Crystal  Space group  System  measured  Functional  Remark  Volume per atom [Å3/atom]
2H-niobium disulphide  -  -  -  LDA  -  18
AlCuTi  P63/mmc  -  -  EAM (force field)  doubtful: it relaxed to a cell whose proportions differ from the given one's by over 8%  16
SnSiO4  Cmmm  10 GPa  -  rigid-ion Morse (force field)  -  10
AuPt  P4/nmm  -  -  PET-MAD-S 1.6 (machine-learned potential)  -  17
Cs2RbAsF6  Fm-3m  -  -  WC  -  21
Cu2NiSiO4  P2/m  +1.6% uniaxial strain along [001]  -  PBE0  -  10
Al4YSr  F-43m  (110) biaxial strain, ε = -1%  -  PET-OMAD-S (machine-learned potential)  -  21
CdI2-type hafnium(IV) selenide  -  uniaxial [0001] strain of +0.5%  -  r2SCAN+D3(BJ)  -  25
H2InCl5  P1  -  -  r2SCAN+D3(BJ)+SOC  -  24
BaPtCu  P-6m2  -  -  r2SCAN  -  25
TlSbF4  C2  -  TlSbF4 (P21/c): volume 18.04 Å³/atom (diffraction)  PBEsol  -  19
MoRu3Si4  R3  -  -  r2SCAN  -  13
WC-type ZrSe  P-6m2  -  -  WC  -  20
CaN2 (calcium pernitride)  I4/mmm  -  -  PET-OMAD-S (machine-learned potential)  -  12
Al3CuAgLa  P-6m2  -  -  r2SCAN  -  19
Al4P2AsSb  R3m  4 GPa  -  GFN1-xTB (tight binding)  -  21
AlPdCaSi2  I-4m2  (100) biaxial strain, ε = +3.6%  -  r2SCAN+SOC  -  18
Cd5S2Te3  Imm2  -  -  PBEsol+D3  -  29
AlCoHf4  I422  -  -  PBEsol  -  18
PbNaSb  F-43m  -  -  r2SCAN  -  35
Cd2HgSTe2  P3m1  -  -  PET-OMat-S (machine-learned potential)  -  33
SiGe  R-3m  (0001) biaxial strain, ε = +0.75%  -  r2SCAN  -  22
Al2Ga2BAs5  R3m  (10-10) biaxial strain, ε = +1.5%  -  PET-OMat-S+D3(BJ) (machine-learned potential)  -  21
Ge2Sn7C  R3m  -  -  PBEsol  -  28